Computed values

AlGe2TaO6 (Fm-3m, #225) by DFT (PBEsol) => lattice parameter a 7.654 angstrom, theoretical density 6.653 g/cm³, mean NN distance 2.043 angstrom
Tl4Ga4SSe7 (Pm, #6) by rev-vdW-DF2 => lattice parameter a 6.853 angstrom, unit-cell edge length b 3.931 angstrom, lattice constant c 16.32 angstrom, theoretical density 6.352 g/cm³, mean NN distance 2.537 angstrom, β (conventional cell) 90.08 deg
FeCoNi2 intermetallic (Pmmm, #47), -1% equibiaxial strain in (001) by DFT (PBEsol) => lattice parameter a 2.416 angstrom, unit-cell edge length b 3.514 angstrom, lattice constant c 4.918 angstrom, theoretical density 9.232 g/cm³, mean NN distance 2.416 angstrom, shortest bond length from Ni to its first coordination sphere 2.416 angstrom
GeSiN2O (Cc, #9), -1.5% equibiaxial strain in (001) by DFT (PBE) => lattice parameter a 9.073 angstrom, unit-cell edge length b 5.599 angstrom, lattice constant c 5.045 angstrom, theoretical density 3.751 g/cm³, mean NN distance 1.702 angstrom, shortest bond length from O to its first coordination sphere 1.634 angstrom
ZrNb3N4 (R-3m), at 2 GPa by DFT (PBE) => lattice parameter a 3.154 angstrom, lattice constant c 30.70 angstrom, theoretical density 8.022 g/cm³, mean NN distance 2.216 angstrom
Ni2CuSn intermetallic (F-43m, #216), 2 GPa by DFT (PBE) => lattice parameter a 5.978 angstrom, theoretical density 9.316 g/cm³, mean NN distance 2.589 angstrom, shortest bond length from Ni to its first coordination sphere 2.589 angstrom, distance from Ni to its farthest first-shell neighbor 2.589 angstrom, volume change -1.326 %
beryllium zinc oxide BeZnO2 (P3m1, #156), uniaxially strained by -1.5% along [1-100] by DFT (PBE) => lattice parameter a 2.943 angstrom, lattice constant c 5.024 angstrom, theoretical density 4.639 g/cm³, mean NN distance 1.724 angstrom, shortest bond length from Zn to its first coordination sphere 1.943 angstrom, distance from Zn to its farthest first-shell neighbor 1.969 angstrom
Cd2Sn4S3Se3 (P2/m), +2% biaxial strain in the (100) plane by DFT (PBEsol) => lattice parameter a 6.936 angstrom, unit-cell edge length b 4.172 angstrom, lattice constant c 10.06 angstrom, theoretical density 5.888 g/cm³, mean NN distance 2.831 angstrom, shortest bond length from Se to its first coordination sphere 2.707 angstrom
Hf2ZrBC2 (P3m1, #156) by DFT (PBE) => lattice parameter a 3.317 angstrom, lattice constant c 8.314 angstrom, theoretical density 10.13 g/cm³, mean NN distance 2.342 angstrom, shortest bond length from C to its first coordination sphere 2.313 angstrom, distance from C to its farthest first-shell neighbor 2.342 angstrom
molybdenum gallium arsenide MoGaAs (I4mm, #107) by DFT (PBEsol) => lattice parameter a 3.279 angstrom, lattice constant c 8.331 angstrom, theoretical density 8.918 g/cm³, mean NN distance 2.645 angstrom, shortest bond length from Mo to its first coordination sphere 2.628 angstrom, distance from Mo to its farthest first-shell neighbor 3.279 angstrom
MnPbBi intermetallic (Fddd, #70) by DFT (PBE) => lattice parameter a 5.747 angstrom, unit-cell edge length b 10.03 angstrom, lattice constant c 20.28 angstrom
Ga5P4As (R3m), +1.6% uniaxial strain along [1-100] by DFT (PBEsol) => lattice parameter a 3.919 angstrom, lattice constant c 47.35 angstrom, theoretical density 4.376 g/cm³, mean NN distance 2.363 angstrom, shortest bond length from Ga to its first coordination sphere 2.352 angstrom, distance from Ga to its farthest first-shell neighbor 2.444 angstrom
MnSn9O20 (C2/m) by PBE+U => lattice parameter a 14.55 angstrom, unit-cell edge length b 6.777 angstrom, lattice constant c 7.509 angstrom, β (conventional cell) 92.50 deg
Si3C2 (Cm, #8), uniaxially strained by -1.6% along [010] by DFT (PBE) => lattice parameter a 18.15 angstrom, unit-cell edge length b 2.873 angstrom, lattice constant c 4.704 angstrom, theoretical density 3.032 g/cm³, mean NN distance 1.853 angstrom, shortest bond length from Si to its first coordination sphere 1.840 angstrom
hafnium zirconium niobium oxide HfZr2Nb2O10 (R-3m, #166), -1% equibiaxial strain in (0001) by DFT (PBE) => lattice parameter a 3.541 angstrom, lattice constant c 44.57 angstrom, theoretical density 7.275 g/cm³, mean NN distance 2.176 angstrom, shortest bond length from O to its first coordination sphere 2.164 angstrom, distance from O to its farthest first-shell neighbor 2.517 angstrom
Ru5Co intermetallic (P-3m1, #164), -1.5% equibiaxial strain in (0001) by DFT (PBE) => lattice parameter a 2.663 angstrom, lattice constant c 25.47 angstrom, theoretical density 11.98 g/cm³, mean NN distance 2.607 angstrom, shortest bond length from Co to its first coordination sphere 2.565 angstrom, distance from Co to its farthest first-shell neighbor 2.663 angstrom
La2Au4AgPb intermetallic (R-3m, #166), -1% equibiaxial strain in (10-10) by DFT (PBE) => lattice parameter a 5.177 angstrom, lattice constant c 24.98 angstrom, theoretical density 12.01 g/cm³, mean NN distance 3.049 angstrom, shortest bond length from Ag to its first coordination sphere 2.987 angstrom, distance from Ag to its farthest first-shell neighbor 3.241 angstrom
lead tin selenide PbSn4Se5 (I4/mmm, #139) by DFT (PBEsol) => lattice parameter a 4.226 angstrom, lattice constant c 29.90 angstrom, theoretical density 6.697 g/cm³, mean NN distance 2.964 angstrom
ZrPtAs2Cl2 (P2/m), at 4.5 GPa by r2SCAN+D3(BJ) => lattice parameter a 5.942 angstrom, unit-cell edge length b 3.725 angstrom, lattice constant c 6.300 angstrom, theoretical density 6.979 g/cm³, mean NN distance 2.464 angstrom, shortest bond length from Cl to its first coordination sphere 2.479 angstrom
GaBNP (P3m1) by r2SCAN+rVV10 => lattice parameter a 2.574 angstrom, lattice constant c 9.190 angstrom, theoretical density 3.952 g/cm³, mean NN distance 2.030 angstrom, shortest bond length from Ga to its first coordination sphere 2.574 angstrom, distance from Ga to its farthest first-shell neighbor 2.749 angstrom
Pb3Sn3STe5 (Pmmm), +1.5% uniaxial strain along [001] by DFT (r2SCAN) => lattice parameter a 4.459 angstrom, unit-cell edge length b 6.399 angstrom, lattice constant c 13.71 angstrom, theoretical density 6.996 g/cm³, mean NN distance 3.151 angstrom, shortest bond length from Te to its first coordination sphere 3.179 angstrom
lanthanum titanium gallium oxide La2TiGaO6 (P4/mmm, #123), 15 GPa by DFT (PBEsol) => lattice parameter a 3.803 angstrom, lattice constant c 7.616 angstrom, theoretical density 7.406 g/cm³, mean NN distance 2.051 angstrom, shortest bond length from Ti to its first coordination sphere 1.902 angstrom, distance from Ti to its farthest first-shell neighbor 1.923 angstrom
orthorhombic MgSiN2 (Pna21), +1% biaxial strain in the (010) plane by DFT (PBEsol) => lattice parameter a 5.329 angstrom, unit-cell edge length b 6.416 angstrom, lattice constant c 5.044 angstrom, theoretical density 3.097 g/cm³, mean NN distance 1.832 angstrom, shortest bond length from Mg to its first coordination sphere 2.077 angstrom; vs measured: MgSiN2 (Pna21): a = 5.272, b = 6.473, c = 4.986 Å (300 K, time-of-flight neutron powder diffraction, on the paper's own axes); unstrained MgSiN2 (Pna21): density = 3.12 g/cm³ (X-ray density, X-ray powder diffraction)
cadmium zinc oxide CdZnO2 (R3m, #160), -1% equibiaxial strain in (0001) by DFT (PBE) => lattice parameter a 3.393 angstrom, lattice constant c 17.37 angstrom, theoretical density 6.033 g/cm³, mean NN distance 2.043 angstrom, shortest bond length from Cd to its first coordination sphere 2.190 angstrom, distance from Cd to its farthest first-shell neighbor 2.222 angstrom
Pt4GeSi3 (Pm, #6) by DFT (PBE) => lattice parameter a 5.716 angstrom, unit-cell edge length b 3.647 angstrom, lattice constant c 6.064 angstrom, theoretical density 12.31 g/cm³, mean NN distance 2.452 angstrom, β (conventional cell) 90.16 deg
AuBiAsBr (R3m, #160) by PBE+D3(BJ) => lattice parameter a 4.333 angstrom, lattice constant c 19.94 angstrom, theoretical density 8.617 g/cm³, mean NN distance 2.812 angstrom, shortest bond length from Bi to its first coordination sphere 2.936 angstrom, distance from Bi to its farthest first-shell neighbor 3.272 angstrom
tantalum tungsten titanium nitride TaWTiN3 (Cm, #8), uniaxially strained by -0.5% along [010] by DFT (PBE) => lattice parameter a 7.570 angstrom, unit-cell edge length b 2.886 angstrom, lattice constant c 5.763 angstrom, theoretical density 12.27 g/cm³, mean NN distance 2.166 angstrom, shortest bond length from Ta to its first coordination sphere 2.174 angstrom
hafnium vanadium titanium oxide HfVTiO6 (P3m1, #156), 10 GPa by DFT (LDA) => lattice parameter a 3.384 angstrom, lattice constant c 8.105 angstrom, theoretical density 7.709 g/cm³, mean NN distance 2.000 angstrom, shortest bond length from V to its first coordination sphere 1.912 angstrom, distance from V to its farthest first-shell neighbor 2.036 angstrom
Hf2CN (Pmmn, #59), -0.8% equibiaxial strain in (100) by DFT (PBE) => lattice parameter a 3.274 angstrom, unit-cell edge length b 4.558 angstrom, lattice constant c 6.476 angstrom, theoretical density 13.16 g/cm³, mean NN distance 2.271 angstrom, shortest bond length from N to its first coordination sphere 2.280 angstrom
zirconium hafnium oxide Zr3HfO8 (P4/mmm, #123), 4.5 GPa by DFT (LDA) => lattice parameter a 3.520 angstrom, lattice constant c 9.955 angstrom, theoretical density 7.811 g/cm³, mean NN distance 2.155 angstrom
Ho3Ni2Al9 intermetallic (Immm, #71) by DFT (PBE) => lattice parameter a 4.220 angstrom, unit-cell edge length b 9.874 angstrom, lattice constant c 12.08 angstrom
anti-CdI2-type dititanium monoxide (P-3m1, #164), 4 GPa by DFT (PBEsol) => lattice parameter a 2.933 angstrom, lattice constant c 4.702 angstrom, theoretical density 5.296 g/cm³, mean NN distance 2.100 angstrom, shortest bond length from O to its first coordination sphere 2.100 angstrom, distance from O to its farthest first-shell neighbor 2.100 angstrom; vs measured: Ti2O (anti-CdI2 type, P-3m1) at ambient pressure: a = 2.96 Å (298 K); Ti2O (hexagonal, P-3m1) at ambient pressure: density = 5 g/cm³ (X-ray density)